Computed values

r²SCAN run on RaMg₂TeS₂ (space group Immm), on the lattice of RaMg2SeS2 finished: calculated lowest direct bandgap = 1.831 eV
LDA run on α-SnSe, +0.8% uniaxial strain along [100] finished: calculated lowest direct bandgap = 0.847 eV; vs experimental value: unstrained SnSe (orthorhombic, Pnma): smallest direct gap 1.2 eV (300 K)
r2SCAN+rVV10 run on Ba3MoO6 (space group C2/m) finished: calculated lowest direct bandgap = 2.806 eV
HSE run on alpha-PbO (space group P4/nmm) finished: calculated lowest direct bandgap = 3.267 eV; vs experimental value: smallest direct gap 2.84 eV (300 K, optical absorption)
MS2 run on ordered Sn₀.₂Si₀.₃Ge₀.₅ (space group R3m) (remark: doubtful: the gap is so narrow that the bands may be crossed or inverted) finished: calculated lowest direct bandgap = 0.129 eV
HSE run on SnZnTe₂ (tin zinc telluride) (space group P3m1) finished: calculated lowest direct bandgap = 0.744 eV
HSE run on B3 MgO finished: calculated lowest direct bandgap = 5.192 eV; vs experimental value: MgO (rock salt, Fm-3m): band gap 7.7 eV
GW (G0W0 from HSE06) run on chalcopyrite MgSiN₂ finished: calculated lowest direct bandgap = 5.429 eV; vs experimental value: MgSiN2 (Pna21): smallest direct gap 6.35 eV (film, optical transmittance)
HSE run on huanzalaite (MgWO₄), +0.8% biaxial strain in the (001) plane finished: calculated lowest direct bandgap = 4.913 eV; vs experimental value: MgWO4 (P2/c): optical gap 4.17 eV (at an unstated temperature, by ultraviolet–visible spectroscopy, on a sample made by solid-state reaction)
DD-r2SCANH run on Cd₂HgZnS₄ (cadmium mercury zinc sulfide) (space group P4̄m2), on the lattice of Cd2HgZnSe4 finished: calculated lowest direct bandgap = 1.689 eV
HSE run on Cd2SnO4 (space group Pbam), +3.6% shear strain between [001] and [010] finished: calculated lowest direct bandgap = 2.130 eV, ΔE vs. the undeformed cell = 2.887 meV atom⁻¹, shear stress = 2.021 GPa
HSE run on K₂SeCl₄ (space group I4/mmm), on the lattice of K2TeCl4 finished: calculated lowest direct bandgap = 3.507 eV
DD-RSH-CAM run on K₂GeF₂Cl₄ (space group I4/mmm) finished: calculated lowest direct bandgap = 7.155 eV
HSE run on rock-salt SrO (space group Fm-3m), -2.4% biaxial strain in the (110) plane finished: calculated lowest direct bandgap = 4.764 eV; vs experimental value: unstrained SrO (NaCl type, Fm-3m): smallest direct gap 5.79 eV (single crystal, 2 K, direct gap at X point)
HISS run on Lu2S3 (space group Fddd) finished: calculated lowest direct bandgap = 2.956 eV
SCAN+rVV10 run on Al2Ti4O11 (space group P-1) finished: calculated lowest direct bandgap = 2.994 eV
HISS+SOC run on In3Al4As7 (space group R3m) finished: calculated lowest direct bandgap = 1.835 eV, harmonic average of the effective mass of holes over crystal directions = 0.214 m_e
r²SCAN run on BaV₂PdO₈ (barium vanadium palladium oxide) (space group P3̄) finished: calculated lowest direct bandgap = 2.204 eV
TM run on Cd4ZnS5 (space group R3m) finished: calculated lowest direct bandgap = 1.260 eV
HSE run on ZrGeO₄ (space group Cmmm), -1.5% biaxial strain in the (010) plane finished: calculated lowest direct bandgap = 3.259 eV
HISS run on ordered AlAs₀.₈Sb₀.₂ (space group Imm2) finished: calculated lowest direct bandgap = 1.761 eV, harmonic average of the effective mass of holes over crystal directions = 0.335 m_e
GGA-PBEsol run on Pb₂BiNbO₆ (lead bismuth niobium oxide) (space group C2/m) finished: calculated lowest direct bandgap = 1.755 eV
HSE run on SnGeSeTe (space group R3m) finished: calculated lowest direct bandgap = 0.728 eV
HSE run on Lu₂Y₂GaN₅ (lutetium yttrium gallium nitride) (space group R3̄m) finished: calculated lowest direct bandgap = 2.097 eV, harmonic average of the effective mass of holes over crystal directions = 0.481 m_e, isotropic shear modulus μ (Hill approximation) = 83.86 GPa, VRH Young's modulus = 218.4 GPa, C11 = 324.7 GPa, C12 = 140.1 GPa
HSE run on NbCoSi (space group F-43m), +4.5% uniaxial strain along [111], other dimensions held finished: calculated lowest direct bandgap = 1.732 eV
AM05 run on BaAl2O4 (space group Ama2) finished: calculated lowest direct bandgap = 4.051 eV; vs experimental value: BaAl2O4 (P63): optical gap 6.5 eV (roughly, at 10 K, by ultraviolet excitation spectroscopy, on a powder)
HSE run on NaRhSe₂ (sodium rhodium selenide) (space group R3̄m) finished: calculated lowest direct bandgap = 1.841 eV
HSE run on Be₄Se₃O (space group P4̄3m), -1% uniaxial strain along [110] finished: calculated lowest direct bandgap = 2.554 eV
AM05 run on RbNa2P (space group R-3m) finished: calculated lowest direct bandgap = 0.174 eV
HISS run on Cu₂HgGeS₂Te₂ (space group C2) finished: calculated lowest direct bandgap = 1.184 eV
HSE run on Rb₂LiAgThO₄ (space group Cm) finished: calculated lowest direct bandgap = 4.107 eV
r²SCAN run on Ba₄Li₃AgAs₄ (barium lithium silver arsenide) (space group Imm2), on the lattice of Ba4Li3AgP4 finished: calculated lowest direct bandgap = 1.097 eV